{"formula": "orthorhombic CoNi2Ge2", "sg": "Pnma", "xc": "r2SCAN", "calculated bandgap [eV]": 0.0}
{"formula": "Ru3Te5", "sg": "R-3m", "xc": "r²SCAN+rVV10", "calculated bandgap [eV]": 0.0}
{"formula": "triclinic MnHf2TaN5", "sg": "P1", "xc": "r2SCAN", "calculated bandgap [eV]": 1.0}
{"formula": "orthorhombic Ta4Pt5Ge5", "sg": "P212121", "xc": "HSE06", "calculated bandgap [eV]": 0.0}
{"formula": "Li3VO4", "sg": "Pmn21", "xc": "HSE06", "calculated bandgap [eV]": 5.7, "measured": "optical gap = 3.87 eV (single crystal, UV-visible transmission edge)"}
{"formula": "ZrNbMoN5", "sg": "C2/m", "case": "no spin", "xc": "r2SCAN", "calculated bandgap [eV]": 0.7}
{"formula": "monoclinic Ag26W7O34", "sg": "C2", "xc": "HSE06", "calculated bandgap [eV]": 2.3}
{"formula": "Na2SnTe2S", "sg": "Cmc21", "xc": "r²SCAN+rVV10", "calculated bandgap [eV]": 1.6}
{"formula": "monoclinic Be23Si5N22", "sg": "Pm", "xc": "HSE06", "calculated bandgap [eV]": 4.0}
{"formula": "orthorhombic CoRhBi3", "sg": "Cmmm", "xc": "LDA", "calculated bandgap [eV]": 0.0}
{"formula": "tetragonal HgBH3Te", "sg": "I-4", "xc": "HSE06", "calculated bandgap [eV]": 2.8}
{"formula": "Cu3PS4", "sg": "I-42m", "case": "no spin", "xc": "r²SCAN+rVV10", "calculated bandgap [eV]": 1.3}
{"formula": "calcium ferrite-type SrSm2O4", "xc": "r²SCANh", "remark": "4f levels left out", "calculated bandgap [eV]": 4.8}
{"formula": "tetragonal Ta3Al3Bi4", "sg": "P4/mmm", "xc": "r²SCAN+rVV10", "calculated bandgap [eV]": 0.0}
{"formula": "CoMnSe3", "sg": "P-3", "xc": "r²SCAN+rVV10", "calculated bandgap [eV]": 0.0}
{"formula": "hexagonal BaAl(BO3)F2", "sg": "P-62c", "xc": "HSE06", "calculated bandgap [eV]": 8.3, "measured": "optical gap = 7.52 eV (UV absorption edge)"}
{"formula": "monoclinic KLiMg2Si4O10F2", "sg": "C2/m", "xc": "r²SCAN+rVV10", "calculated bandgap [eV]": 6.3}
{"formula": "rhombohedral GdIn2O4", "sg": "R3m", "xc": "r2SCAN", "calculated bandgap [eV]": 0.6}
{"formula": "rhombohedral Na8MgIn6TiS16", "sg": "R-3m", "xc": "HSE06", "calculated bandgap [eV]": 1.1}
{"formula": "triclinic CdBr2Cl3", "sg": "P-1", "xc": "DD-r²SCANH with spin-orbit coupling", "calculated bandgap [eV]": 3.6}
{"formula": "orthorhombic ScHf3N5", "sg": "Pbam", "xc": "r2SCAN", "calculated bandgap [eV]": 0.5}
{"formula": "tetragonal Mn2Rh2S5", "sg": "P-4m2", "xc": "r²SCAN+rVV10", "calculated bandgap [eV]": 0.4}
{"formula": "tetragonal Zn4P2S", "sg": "P43212", "xc": "HSE06", "calculated bandgap [eV]": 2.0}
{"formula": "tetragonal K2Na3B3", "sg": "P4/mmm", "case": "no spin", "xc": "r2SCAN", "calculated bandgap [eV]": 0.0}